Task: estimate the DFT-r2SCAN result for hexagonal In2N in P6_3mc.
Answer: volume 17.3 Å³/atom

Q: What does DFT-PBEsol give for rhombohedral In3GaAl3P7 in R3m (-1% (0001) biaxial strain)?
A: The volume is 22.1 Å³/atom.

Q: What does optB88-vdW give for trigonal YLuN2 in P-3m1 (pressure: 4 GPa)?
A: The volume is 13.7 Å³/atom.

Task: estimate the DFT-PBEsol result for SrCaCu2Al6 in Amm2.
Answer: volume 19.2 Å³/atom

Q: What does r²SCAN+D3(BJ)-ATM give for triclinic C6H12Se2 in P-1 (pressure: 0.5 GPa)?
A: The volume is 9.9 Å³/atom.

Task: estimate the DFT-r2SCAN result for Bi5As4Te in Immm.
Answer: volume 28.4 Å³/atom

Task: estimate the DFT-PBEsol result for orthorhombic CdHgZn2S4 in Aem2.
Answer: volume 22.0 Å³/atom

Q: What does DFT-r2SCAN give for hexagonal RbVBr3 in P6_3/mmc?
A: The volume is 31.0 Å³/atom.
When RbVBr3 (P63/mmc) is measured, the volume is 29.85 Å³/atom (diffraction).

Task: estimate the DFT-PBEsol result for NaCl-type mercury selenide (relaxed from I4/mmm).
Answer: volume 22.7 Å³/atom
When HgSe (F-43m) is measured, the volume is 28.07 Å³/atom (diffraction).

Task: estimate the DFT-PBEsol result for rhombohedral In5Ga2As7 in R3m.
Answer: volume 26.6 Å³/atom

Q: What does r²SCAN+D3(BJ) give for C52H32N6 in P-1 (remark: doubtful: the cell isn't fully relaxed)?
A: The volume is 10.0 Å³/atom.
In experiments on C52H32N6 (P-1), the volume is 10.63 Å³/atom (295 K, diffraction).

Task: estimate the MACE-MPA-0 (machine-learned potential) result for A15 Mo3Al in Pm-3n (+1% axial strain in the [111] direction).
Answer: volume 15.4 Å³/atom

Task: estimate the vdW-DF2 result for wurtzite-stannite copper zinc germanium selenide.
Answer: volume 25.0 Å³/atom
Experimentally, Cu2ZnGeSe4 (I-42m) has a volume of 21.73 Å³/atom (diffraction).

Q: What does DFT-PBEsol give for Ag2AlGaS4 in I-42m?
A: The volume is 20.8 Å³/atom.

Q: What does DFT-HSE06 give for tetragonal YPt2Ge2 in P4/nmm?
A: The volume is 18.4 Å³/atom.

Q: What does DFT-PBEsol give for Ti4CoCu8Al3 in P4/mmm (+1.6% biaxial strain in the (001) plane)?
A: The volume is 13.2 Å³/atom.

Task: estimate the r²SCAN+D3(BJ) result for trigonal Hf2SnS4Te2 in P3m1.
Answer: volume 25.3 Å³/atom

Q: What does r²SCAN+SOC give for Zr2VW3 in P4/mmm?
A: The volume is 17.3 Å³/atom.

Q: What does DFT (LDA) give for W3ReO12 in I4mm?
A: The volume is 13.4 Å³/atom.

Q: What does DFT-r2SCAN give for tetragonal Sc2PdSb3 in P-4m2 (-0.75% (001) biaxial strain)?
A: The volume is 22.6 Å³/atom.

Q: What does HSE06+D3 give for monoclinic C4Cl6 in C2/m (pressure: 1.5 GPa)?
A: The volume is 21.5 Å³/atom.

Q: What does HSE06+D3 give for monoclinic SiSSe in P2_1/c (-2% axial strain in the [001] direction)?
A: The volume is 25.9 Å³/atom.

Task: estimate the rev-vdW-DF2 result for tetragonal V2NbIr3 in P4/mmm.
Answer: volume 14.4 Å³/atom

Q: What does r²SCAN+rVV10 give for C5H10N2NiO8 in P-1 (at 2 GPa)?
A: The volume is 8.5 Å³/atom.
Experiment gives C5H10N2NiO8 (P-1) at ambient pressure a volume of 9.37 Å³/atom (200 K, diffraction).